First-principles data

We ran r2SCAN on Y4GeTe3 (Cmmm, orthorhombic) and found that its formation energy per atom is -1.52 eV per atom.
When a PdTe5(0001) slab (P-3m1, trigonal) is calculated with r2SCAN, the specific surface energy is 0.12 J m-2.
When Sn3Te4 (Cmmm, orthorhombic) (temperature: 300) is calculated with r2SCAN (remark: without scattering by electrons; metallic, and in good metals electrons carry most of the heat; the lattice part leaves out scattering by electrons, so may be too high), the phonon thermal conductivity κph in the direction where it is highest, from the Boltzmann equation with r2SCAN at 300 K is 1.37 W/m-K, the mean κ_lat at 300 K with no phonon–isotope scattering (r2SCAN phonon BTE) is 1.12 W/m-K, the a-axis lattice thermal conductivity at 300 K (r2SCAN, phonon BTE) is 0.90 W/m-K, the b-axis κl at T = 300 K obtained by solving the BTE with the r²SCAN functional is 1.07 W/m-K and the lattice thermal conductivity along [001] at 300 K obtained by solving the BTE with r2SCAN force constants is 1.37 W/m-K.
When gaspéite (NiCO3) is calculated with r²SCAN+U, the maximum magnetic moment on an individual atom is 1.72 μ_B, the magnetization is 0.00 T and the lowest energy among non-FM spin configurations, referenced to FM is -4 meV per magnetic atom. Experimentally, it has an ordered moment of 1.9 μB (for Ni, at 4.5 K, by neutron diffraction, on a powder).
When ZnTi2VN2 (P63/mmc, hexagonal) is calculated with r2SCAN, the formation energy per atom is -1.17 eV per atom.
When Sc2HfN3 (C2/m, monoclinic) is calculated with r2SCAN, the density is 7.52 g/cc, the energy above the convex hull of competing phases is -3 meV atom⁻¹, the cohesive energy per atom is 6.96 eV per atom and the density of states at the Fermi level is 0.17 per eV per atom.
When W3Al2Si4 (C2, monoclinic) is calculated with the Boltzmann equation for a metal (r²SCAN, scaled by Ziman's formula, with PBEsol's spin-orbit correction), the electrical resistivity due to phonon scattering at 77 K in the Ziman approximation, using r2SCAN with any correction for spin-orbit interaction is 5.85 micro-ohm cm.
We ran r2SCAN on LaZr4S8 (R-3m, rhombohedral) and found that its volume is 24.3 Å^3/atom.
When a TlTiSbO6(10-11) slab (P312, trigonal) is calculated with r²SCAN+U+rVV10 (remark: may be polar), the specific surface energy is 1.16 J m-2.
When MgBeGe2P4 (I-4, tetragonal) is calculated with r2SCAN, the a-axis lattice thermal conductivity at 300 K (r2SCAN, phonon BTE) is 28.52 W/m-K, the b-axis κl at T = 300 K obtained by solving the BTE with the r²SCAN functional is 28.52 W/m-K, the lattice thermal conductivity along [001] at 300 K obtained by solving the BTE with r2SCAN force constants is 28.42 W/m-K, the phonon mean free path at 50% cumulative lattice thermal conductivity at 300 K (BTE, r2SCAN) is 230.3 nm, the mean κ_lat at 300 K with no phonon–isotope scattering (r2SCAN phonon BTE) is 30.88 W/m-K and the τ_4ph⁻¹/τ_tot⁻¹ for heat-carrying modes (r2SCAN-BTE, T = 300 K) is 5.6 %.
We ran Boltzmann equation in r²SCAN+rVV10 on AgInSnSe4 (I-4) and found that its wave-like tunneling fraction of the lattice thermal conductivity at 300 K from the Boltzmann transport equation with r2SCAN is 2.73 %, its r2SCAN Boltzmann-transport lattice thermal conductivity anisotropy (highest/lowest direction) at 300 K is 1.02, its lattice thermal conductivity along the least conductive direction at 300 K (BTE, r2SCAN) is 2.00 W/m-K, its mean ratio of phonon line width to phonon frequency at 300 K (DFT-BTE, r2SCAN) is 1.85 %, its isotropic average of the lattice thermal conductivity tensor at 300 K (Boltzmann transport, r2SCAN meta-GGA) is 2.01 W/m-K and its r²SCAN+rVV10 κl,avg at T = 300 K and grain size d = 20 nm is 0.693 W/m-K. When AgInSnSe4 (alloy, I-42d) is measured, the thermal conductivity is 0.47 W/(m K) (295 K).
When a ZrW4O12(013) slab (P21/c, monoclinic) is calculated with r²SCAN+rVV10, the specific surface energy is 1.17 J m-2.
When AsCl2F (Pnma, orthorhombic) is calculated with r2SCAN, the density is 2.61 g/cc, the energy above the convex hull of competing phases is 20 meV atom⁻¹ and the cohesive energy per atom is 2.89 eV per atom.
When Y2O2(O2) (P-3m1, trigonal) is calculated with r2SCAN, the volume is 13.6 Å^3/atom. Experiment gives Y2O2(O2) (P21/c) a volume of 17.16 Å³/atom (diffraction).
When La3ScO (Pm-3m) is calculated with Meep, on r²SCAN+rVV10, the wire-grid polarizer extinction ratio at 193 nm is 8.9 dB and the 193 nm transmittance as a wire-grid polarizer is 22 %.
When GaVF6 (R-3, rhombohedral) is calculated with r²SCAN+rVV10, the density is 4.21 g/cc, the energy above the convex hull of competing phases is 4 meV atom⁻¹ and the cohesive energy per atom is 4.75 eV per atom.
When NbV3O8 (Pmma) is calculated with r²SCAN+U, the shear modulus is 96 GPa and the modulus of elasticity is 249 GPa.
We ran HSE06 on thortveitite (Sc2Si2O7) (C2/m) and found that its static dielectric constant is 9.5.
When the (11-20) surface of cinnabar (HgS) (P3221) is calculated with r²SCAN+rVV10, the specific surface energy is 0.37 J m-2.
We ran r²SCAN, from the optical spectrum on Na2Sr2Cd15 (R-3m) and found that its free-carrier plasma energy is 4.86 eV.
We ran r2SCAN on pyroxene-type BiGaO3 and found that its density is 7.80 g/cc, its energy above the convex hull of competing phases is 16 meV atom⁻¹ and its cohesive energy per atom is 4.41 eV per atom.
We ran r²SCAN+rVV10 on AgCuHgSiS4 (I-4, tetragonal) and found that its volume is 20.4 Å^3/atom.
We ran r2SCAN on In3Se4 (R-3m, rhombohedral) and found that its lowest principal value of ρe-ph at 300 K from the r2SCAN functional is 70.08 micro-ohm cm, its ratio of the largest to the smallest principal resistivity calculated with r2SCAN is 7.52, its phonon-limited resistivity at 77 K from the Ziman formula (r2SCAN) is 22.41 micro-ohm cm, its r2SCAN relative temperature coefficient of the electron-phonon resistivity, d(ln ρ)/dT, at 300 K is 0.340 % per K, its Drude relaxation time at 300 K (r2SCAN) is 4.5 fs and its ħω_p (r²SCAN) is 3.31 eV.
We ran r2SCAN on RbAgHfTe3 (P21/m, monoclinic) and found that its volume is 33.0 Å^3/atom. Experimentally, RbAgHfTe3 (P21/m) has a volume of 31.51 Å³/atom (diffraction).